Calculated properties

At the DFT (PBEsol) level, InGaAsBi (space group I212121) shows an isotropic shear modulus μ (Hill approximation) of 21.55 GPa, an aggregate Young's modulus Y (VRH) of 56.21 GPa, a VRH Poisson's ratio of 0.304, a speed of sound (longitudinal, polycrystalline) of 3.419 km s⁻¹, an isotropic aggregate VS of 1.815 km s⁻¹ and a Debye temperature from elastic constants of 194.9 K.

According to SevenNet-l3i5 (machine-learned potential), CuIrRuTa (space group Pmmm) (remark: doubtful: it relaxed to a cell whose proportions differ from the given one's by over 8%) has an isotropic shear modulus μ (Hill approximation) of 66.24 GPa, an aggregate Young's modulus Y (VRH) of 183.9 GPa, a VRH Poisson's ratio of 0.388, a speed of sound (longitudinal, polycrystalline) of 4.883 km s⁻¹, an isotropic aggregate VS of 2.087 km s⁻¹ and a Debye temperature from elastic constants of 286.8 K.

According to SevenNet-l3i5+D3(BJ) (machine-learned potential), LiAgCl2 (space group I-42d) has an isotropic shear modulus μ (Hill approximation) of 2.73 GPa, an aggregate Young's modulus Y (VRH) of 7.93 GPa, a C11 of 31.77 GPa, a C12 of 28.19 GPa, a C13 of 25.79 GPa and a C33 of 26.99 GPa.

According to PET-OMat-S (machine-learned potential), FeIn2PdTi2Zn2 (space group P-4m2) has an isotropic shear modulus μ (Hill approximation) of 30.13 GPa, an aggregate Young's modulus Y (VRH) of 83.06 GPa, a C11 of 180.1 GPa, a C12 of 54.11 GPa, a C13 of 107.8 GPa and a C33 of 126.8 GPa.

According to SevenNet-0 (machine-learned potential), dinickel boride (Ni2B) (space group C2/m) has an isotropic shear modulus μ (Hill approximation) of 67.15 GPa, an aggregate Young's modulus Y (VRH) of 183.0 GPa, a VRH Poisson's ratio of 0.363, a speed of sound (longitudinal, polycrystalline) of 6.237 km s⁻¹, an isotropic aggregate VS of 2.896 km s⁻¹ and a Debye temperature from elastic constants of 469.2 K.

According to SevenNet-l3i5 (machine-learned potential), PtTa (space group P4/mmm) has an isotropic shear modulus μ (Hill approximation) of 44.90 GPa, an aggregate Young's modulus Y (VRH) of 126.5 GPa, a C11 of 237.1 GPa, a C12 of 206.5 GPa, a C13 of 229.8 GPa and a C33 of 347.4 GPa.

At the MACE-MPA-0 (machine-learned potential) level, C4Cr2SiV (space group P3m1) shows an isotropic shear modulus μ (Hill approximation) of 50.91 GPa, an aggregate Young's modulus Y (VRH) of 138.0 GPa, a C11 of 281.9 GPa, a C12 of 190.0 GPa, a C13 of 118.4 GPa and a C33 of 151.8 GPa.

At the PET-OMAD-S (machine-learned potential) level, AgBa2IO2 (space group R-3m) shows an isotropic shear modulus μ (Hill approximation) of 13.96 GPa, an aggregate Young's modulus Y (VRH) of 37.57 GPa, a C11 of 64.79 GPa, a C12 of 33.83 GPa, a C13 of 26.09 GPa and a C33 of 63.20 GPa.

According to PET-MAD-S 1.6 (machine-learned potential), Ge2MgSrZn2 (space group P-3m1) has an isotropic shear modulus μ (Hill approximation) of 28.59 GPa, an aggregate Young's modulus Y (VRH) of 72.32 GPa, a C11 of 130.3 GPa, a C12 of 34.70 GPa, a C13 of 29.75 GPa and a C33 of 54.61 GPa.

At the MACE-MPA-0 (machine-learned potential) level, BaO2Y2 (space group I4/mmm) shows an isotropic shear modulus μ (Hill approximation) of 14.09 GPa, an aggregate Young's modulus Y (VRH) of 36.88 GPa, a C11 of 65.98 GPa, a C12 of 17.34 GPa, a C13 of 19.65 GPa and a C33 of 46.57 GPa.

At the PET-MAD-S 1.6 (machine-learned potential) level, InY2Zn6 (space group P-3m1) shows an isotropic shear modulus μ (Hill approximation) of 26.00 GPa, an aggregate Young's modulus Y (VRH) of 69.53 GPa, a C11 of 101.3 GPa, a C12 of 49.67 GPa, a C13 of 55.65 GPa and a C33 of 117.8 GPa.

At the PET-MAD-S 1.6 (machine-learned potential) level, InLi2Se4Y (space group P2/m) shows an isotropic shear modulus μ (Hill approximation) of 26.76 GPa, an aggregate Young's modulus Y (VRH) of 66.55 GPa, a VRH Poisson's ratio of 0.243, a speed of sound (longitudinal, polycrystalline) of 3.995 km s⁻¹, an isotropic aggregate VS of 2.327 km s⁻¹ and a Debye temperature from elastic constants of 272.6 K.

According to MACE-MPA-0 (machine-learned potential), Sn4GeTe5 (space group R-3m) has an isotropic shear modulus μ (Hill approximation) of 22.05 GPa, an aggregate Young's modulus Y (VRH) of 55.69 GPa, a C11 of 67.04 GPa, a C12 of 18.37 GPa, a C13 of 31.29 GPa and a C33 of 56.72 GPa.

According to DFT (PBEsol), Ga3Ge2O14SbSr3 (space group P321) has an isotropic shear modulus μ (Hill approximation) of 42.29 GPa, an aggregate Young's modulus Y (VRH) of 111.5 GPa, a C11 of 143.9 GPa, a C12 of 73.58 GPa and a C13 of 74.09 GPa.

According to PBEsol+D3(BJ)-ATM, magnesium gallium selenide (MgGa2Se4) (space group P-42m) has an isotropic shear modulus μ (Hill approximation) of 20.20 GPa, an aggregate Young's modulus Y (VRH) of 52.63 GPa, a C11 of 67.43 GPa, a C12 of 49.94 GPa and a C13 of 30.63 GPa.

At the PET-OMAD-S (machine-learned potential) level, Al2LiPt (space group Fm-3m) shows an isotropic shear modulus μ (Hill approximation) of 50.06 GPa, an aggregate Young's modulus Y (VRH) of 132.0 GPa, a C11 of 143.5 GPa, a C12 of 109.7 GPa, a C44 of 99.41 GPa and a VRH Poisson's ratio of 0.318.

At the MACE-MPA-0 (machine-learned potential) level, HfNb3Zn4 (space group I4/mmm) shows an isotropic shear modulus μ (Hill approximation) of 58.44 GPa, an aggregate Young's modulus Y (VRH) of 154.4 GPa, a C11 of 221.8 GPa, a C12 of 105.1 GPa, a C13 of 121.6 GPa and a C33 of 166.3 GPa.

At the DFT (PBEsol) level, Pb8SSe6Te (space group Cmmm) shows an isotropic shear modulus μ (Hill approximation) of 29.88 GPa, an aggregate Young's modulus Y (VRH) of 75.46 GPa, a VRH Poisson's ratio of 0.263, a speed of sound (longitudinal, polycrystalline) of 3.345 km s⁻¹, an isotropic aggregate VS of 1.897 km s⁻¹ and a Debye temperature from elastic constants of 205.3 K.

At the MACE-MPA-0+D3(BJ) (machine-learned potential) level, H2SSeY2 (space group P-3m1) shows an isotropic shear modulus μ (Hill approximation) of 70.41 GPa, an aggregate Young's modulus Y (VRH) of 170.6 GPa, a C11 of 194.1 GPa, a C12 of 57.62 GPa, a C13 of 48.98 GPa and a C33 of 189.0 GPa.

At the DFT (PBEsol) level, H6KRhSr (space group F-43m) shows an isotropic shear modulus μ (Hill approximation) of 20.11 GPa, an aggregate Young's modulus Y (VRH) of 50.78 GPa, a C11 of 64.56 GPa, a C12 of 21.14 GPa and a C44 of 19.11 GPa.

According to DFT (r2SCAN), GaSb (space group R-3m) has an isotropic shear modulus μ (Hill approximation) of 32.05 GPa, an aggregate Young's modulus Y (VRH) of 79.58 GPa, a relative energy vs. the sphalerite-type polymorph of 83.95 meV atom⁻¹, a VRH Poisson's ratio of 0.242 and a Vickers hardness predicted by an empirical model of 4.839 GPa. Measurements on GaSb (F-43m) find a shear modulus of 34.2 GPa (isotropic average of measured elastic constants) and a microindentation hardness of 4.48 GPa. Measurements on GaSb (cubic, F-43m) find a Young's modulus of 76 GPa (298 K). Measurements on GaSb (sphalerite, F-43m) find a Poisson's ratio of 0.3.

At the PET-OMAD-S (machine-learned potential) level, Au2GaTi3 (space group P4/mmm) shows an isotropic shear modulus μ (Hill approximation) of 46.46 GPa, an aggregate Young's modulus Y (VRH) of 125.1 GPa, a C11 of 152.3 GPa, a C12 of 113.4 GPa, a C13 of 127.5 GPa and a C33 of 200.8 GPa.

According to MACE-MPA-0 (machine-learned potential), BaGaNi (space group P6_3/mmc) has an isotropic shear modulus μ (Hill approximation) of 10.84 GPa, an aggregate Young's modulus Y (VRH) of 29.71 GPa, a C11 of 59.81 GPa, a C12 of 48.08 GPa, a C13 of 22.03 GPa and a C33 of 50.49 GPa.

According to PET-OMat-S (machine-learned potential), InN2Sc (space group Pmm2) has an isotropic shear modulus μ (Hill approximation) of 104.0 GPa, an aggregate Young's modulus Y (VRH) of 260.8 GPa, a VRH Poisson's ratio of 0.254, a speed of sound (longitudinal, polycrystalline) of 7.051 km s⁻¹, an isotropic aggregate VS of 4.049 km s⁻¹ and a Debye temperature from elastic constants of 580.2 K.